CaMgGe in Pnma, (100) surface, 18.5 Å film by MS-PBEl → calculated E_g (direct) 0.339 eV
CaSe2O5 in C2/c, (001) surface, 5.4 Å film by r2SCAN+D3(BJ) → calculated E_g (direct) 4.260 eV
tetragonal Cs2CuAuCl6 (cesium copper gold chloride) in I4/mmm, (100) facet, 10.7 Å thick layer by r2SCAN meta-GGA → calculated E_g (direct) 0.578 eV
α-tellurium dioxide(100) surface in P4_12_12, 12.1 Å thick layer by HSE03 → calculated E_g (direct) 3.885 eV; vs measured: bulk TeO2 (alpha-TeO2 (paratellurite), P41212): smallest direct gap 3.79 eV (powder, diffuse reflectance spectroscopy)
rhombohedral GeSi5 in R32 by SCAN → calculated E_g (direct) 1.188 eV
monoclinic CdSbO2Cl(010) surface in P2_1/m, 10.0 Å thick layer by HSE06 hybrid DFT → calculated E_g (direct) 3.593 eV
Ge4S2SeTe in R3m, (11-20) surface, 5.9 Å film by HSEsol → calculated E_g (direct) 1.450 eV
tetragonal Hg3ZnTe4 (mercury zinc telluride) in I-42m, (100) facet, 6.4 Å thick layer by r2SCAN meta-GGA (remark: doubtful: the cells may differ in a second way, such as a distortion that only some of them made, so their differences needn't come from the stated change) → calculated E_g (direct) 1.413 eV
tetragonal NaK2SbO4(100) surface in I-4, 6.1 Å thick layer by HSE06 hybrid DFT → calculated E_g (direct) 4.502 eV
tetragonal Ra2MgF6 (radium magnesium fluoride) in I4/mmm, (100) facet, 4.1 Å thick layer by HSE12 → calculated E_g (direct) 8.466 eV
trigonal RbKZn2P2 (rubidium potassium zinc phosphide) in P-3m1 by HSE06 hybrid DFT → calculated E_g (direct) 1.500 eV
trigonal Zn3S2Se(10-10) surface in P31m, 5.8 Å thick layer by DFT (PBEsol) → calculated E_g (direct) 2.643 eV
cubic Sr-Ag-Bi compound Sr2AgBi(110) surface in Fm-3m, 5.6 Å thick layer by r2SCAN+D4 (remark: doubtful: the gap is so narrow that the bands may be crossed or inverted) → calculated E_g (direct) 0.572 eV
tetragonal OsCs2O2Cl4(100) surface in I4/mmm, 7.2 Å thick layer by HISS → calculated E_g (direct) 4.253 eV
orthorhombic TlGaO2 (thallium gallium oxide) in Ima2, (010) facet, 12.0 Å thick layer by HSE06 hybrid DFT → calculated E_g (direct) 3.112 eV
tetragonal Al3B2As5(100) surface in I-4m2, 7.4 Å thick layer by HSE06 hybrid DFT → calculated E_g (direct) 1.394 eV
trigonal InBP2(11-20) surface in P3m1, 7.2 Å thick layer by HSE06 hybrid DFT → calculated E_g (direct) 1.641 eV
FrLuS2 (francium lutetium sulfide), (11-20) slab, around 8 Å in thickness, indices relative to the ordered structure's axes, outermost Fr exchanged for K by SG4 → calculated E_g (direct) 2.308 eV
orthorhombic aluminum oxide chloride (AlOCl) in Pca2_1, nanosheet, 2-layer-thick film by HSE06+D3 → calculated E_g (direct) 5.775 eV, harmonic mean of the directional hole effective masses 1.401 m_0
trigonal Al3InPAs3(11-20) surface in P3m1, 8.1 Å thick layer by HSE06 hybrid DFT → calculated E_g (direct) 2.339 eV
rhombohedral Hg2Cd2STe3(11-20) surface in R3m, 11.2 Å thick layer by HSEsol → calculated E_g (direct) 1.266 eV
MgCd4O5 in I4/mmm by HSE03 → calculated E_g (direct) 2.099 eV
monoclinic InClBr2 in C2 by DFT-LDA → calculated E_g (direct) 2.663 eV
monoclinic In4PAs3(010) surface in Cm, 10.7 Å thick layer by rMS-RPBEl → calculated E_g (direct) 0.942 eV